Calculated properties

Crystal  Space group  measured  Functional  Remark  Result
hexagonal NbCrSe4  P-6m2, #187  -  PBE  doubtful  calculated band gap 0.00 eV
monoclinic GaCuCl4  C2/m, #12  GaCuCl4 (P-42c): volume = 24.90 Å³/atom (288 K, diffraction)  PBE+D3(BJ)  -  average volume per atom 21.1 Å³ per atom